DFT results

At the r²SCAN level, alpha-silver antimony sulfide [C2/c] (T = 300 K) shows a phonon thermal conductivity (κph) of 0.74 W/m-K, a lattice contribution to thermal conductivity in the isotopically pure limit of 0.74 W/m-K, a lattice thermal conductivity of a polycrystal with 100 nm grains of 0.59 W/m-K, a lattice thermal diffusivity αL of 0.46 mm²/s, a CV per unit volume of 1.60 MJ/(m³ K) and a heat-capacity-weighted phonon–phonon linewidth in per cent of frequency of 3.7. When AgSbS2 (alloy, Fm-3m) is measured, the thermal conductivity is 0.4 W/(m K) (300 K).
According to r²SCAN, chalcopyrite CuBSe2 [I-42d] (at 300 K) has a phonon thermal conductivity (κph) of 7.3 W/m-K, a lattice contribution to thermal conductivity in the isotopically pure limit of 7.5 W/m-K, a lattice thermal conductivity of a polycrystal with 100 nm grains of 3.7 W/m-K, a lattice thermal diffusivity αL of 3.5 mm²/s, a CV per unit volume of 2.09 MJ/(m³ K) and a heat-capacity-weighted phonon–phonon linewidth in per cent of frequency of 1.4.